Calculated properties

HSE06 predicts that monoclinic Ba2LaHfO6 (#12) has a theoretical energy gap of 0.16 eV.
GW (G0W0@r²SCAN) gives pyrochlore Sm2Ti2O7 (remark: 4f levels left out) a theoretical energy gap of 4.53 eV. As measured, it has a band gap of 3.5 eV.
GW (G0W0@r²SCAN) gives tetragonal Ag2CdO4 (#88) a theoretical energy gap of 1.72 eV.
HSE06 predicts that LiPa4O10 (I4/m) has a theoretical energy gap of 0.15 eV.
r²SCAN+DMFT at 600 K, paramagnetic predicts that rock-salt CrN (using the r²SCAN-relaxed structure) has a theoretical energy gap of 0.60 eV.
G0W0@HSE06 predicts that half-Heusler HoNiSb (using the r²SCAN-relaxed structure) (remark: 4f levels left out) has a theoretical energy gap of 0.65 eV. In experiments on HoNiSb (F-43m), the band gap is 0.15 eV (thermal activation gap).
HSE06 predicts that PbAu3O6 (C2/m) has a theoretical energy gap of 0.84 eV.
HSE06 predicts that monoclinic Rb3Ce2MgS6 (#12) has a theoretical energy gap of 1.45 eV.
HSE06 gives Ba3Fe2RuO9 (P-3m1) a theoretical energy gap of 1.00 eV.
GW (G0W0@r²SCAN) predicts that tetragonal Cu2InAlSe4 (#82) has a theoretical energy gap of 1.48 eV.
HSE06 gives monoclinic TiF2 (#7) a theoretical energy gap of 1.83 eV.
HSE06 predicts that cubic K2PaWO6 (#225) has a theoretical energy gap of 0.33 eV.
HSE06 gives rhombohedral Co3S8 (#148) a theoretical energy gap of 0.45 eV.
GW (G0W0@r²SCAN) gives Ag2In2TeSe3 (C2) a theoretical energy gap of 1.07 eV.
HSE06 gives trigonal ZnMnAsO6 (#163) a theoretical energy gap of 0.20 eV.
HSE06 gives orthorhombic BaCeAgSeS2 (#63) a theoretical energy gap of 2.55 eV.
G0W0@PBE predicts that orthorhombic BaAg2SnS4 (#23) (using the r²SCAN-relaxed structure) has a theoretical energy gap of 1.52 eV. Experimentally, it has a band gap of 1.88 eV (orthorhombic, single crystal).
G0W0@r²SCAN, plus r²SCAN's shift by spin-orbit coupling predicts that Cs2AgInCl6 double perovskite (#225) (r2SCAN+rVV10 optimized structure) has a theoretical energy gap of 3.35 eV.
r²SCAN+U+rVV10 predicts that triclinic NH4CoCl3 (#1) has a theoretical energy gap of 3.24 eV.
HSE06 predicts that rhombohedral Sr3RuO6 (#148) has a theoretical energy gap of 0.94 eV.
HSE06 predicts that Ba6Sn2P (P21/c) has a theoretical energy gap of 0.74 eV.
HSE06 predicts that trigonal Sr3Mn4O12 (#164) has a theoretical energy gap of 0.19 eV.
HSE06 gives rhombohedral Na3MnNp3S8 (#166) a theoretical energy gap of 0.80 eV.
HSE06 gives MgPa4O10 (I4/m) a theoretical energy gap of 0.26 eV.
G0W0@HSE06 gives PbVO2(SeO3)F (Pbca) (on the r2SCAN structure) a theoretical energy gap of 5.02 eV. Experiment gives PbVO2(SeO3)F (orthorhombic) a band gap of 2.69 eV.
HSE06 gives trigonal KNaBiCl6 (#149) a theoretical energy gap of 0.87 eV.
HSE06 predicts that trigonal K2LiMnCl6 (#164) has a theoretical energy gap of 0.85 eV.
HSE06 predicts that RbAgScBr6 (P312) has a theoretical energy gap of 0.21 eV.
GW (G0W0@r²SCAN) predicts that wurtzite-stannite Cu2ZnSiSe4 has a theoretical energy gap of 1.77 eV. When it is measured, the band gap is 2.2 eV (wurtz-stannite, 300 K, indirect).
r2SCAN predicts that Cs2AcPu3O12 (P-1) has a theoretical energy gap of 1.09 eV.
HSE06 predicts that orthorhombic Rb2CoCrS4 (#70) has a theoretical energy gap of 0.94 eV.
GW (G0W0@r²SCAN) predicts that monoclinic La2SiO5 (#15) has a theoretical energy gap of 6.91 eV. In the lab, La2SiO5 (P21/c) shows an optical gap of 4.94 eV (undoped, indirect Tauc plot, diffuse reflectance).